Simulation summary

| Compound | Space group | Case | measured | Functional | Remark | Calculated energy band gap [eV] |
|---|---|---|---|---|---|---|
| wurtzite ZnS (10-10) | P6₃mc, hexagonal | 6.6 Å film | bulk ZnS (2H, P63mc): band gap 3.91 eV (2 K, gap at Gamma) | HSE06@PBE | - | 3.55 |
| In₃GaS₄ | Cm, monoclinic | - | - | rev-vdW-DF2 | - | 0.71 |
| CdBrI | P3m1, trigonal | 2D slab, 2 layers | - | DFT (PBEsol) | - | 2.11 |
| Ti₂MoSi₆ | C222, orthorhombic | - | - | r2SCAN meta-GGA | - | 0.00 |
| NbWMoC₃ (010) | Amm2, orthorhombic | 5.9 Å film | - | DFT (PBE) | - | 0.00 |
| GeSb₂Se₂Te₂ | Cm, monoclinic | - | - | HSE06 hybrid DFT | doubtful: the step to a band edge, which was taken from another method's bands, may not hold here | 0.27 |
| SrSnP | P4/nmm, tetragonal | - | band gap 0 eV (a metal, no gap) | DFT-LDA | - | 0.00 |
| WSeTe | R3m, rhombohedral | 2D slab, 3 layers | - | B3LYP | - | 1.11 |
| GaAlO₃ (0001) | R-3, rhombohedral | 17.7 Å film | GaAlO3 (alloy, R-3c): band gap 6.45 eV (film, XPS energy-loss onset) | HSE06@PBE | - | 5.60 |
| MgZnO₂ | P4/mmm, tetragonal | - | MgZnO2 (alloy, P63mc): band gap 4.5 eV (film) | DFT (PBE) | - | 1.48 |
| Sr₂NI (11-20) | R-3m, rhombohedral | 7.9 Å film | - | HSE06 hybrid DFT | - | 1.64 |
| GaSb (110) | - | 6.6 Å film | bulk GaSb (F-43m): band gap 0.67 eV (direct) | HSE06 hybrid DFT | - | 0.60 |
| zinc-blende GaN | F-43m | - | band gap 3.3 eV (zincblende, 0 K, direct) | HSE06@PBE | - | 2.76 |
| InSb (100) | Imm2, orthorhombic | 11.2 Å film | bulk InSb (sphalerite, F-43m): band gap 0.17 eV (300 K, direct) | DFT (PBE) | - | 0.00 |
| Ga₄Se₃S | Cm, monoclinic | 2D slab, 2 layers | - | HSE06@PBE | - | 2.46 |
| monoclinic NaOH | P21/m | (010) surface, 15.2 Å film | - | HSE06@PBE | - | 4.14 |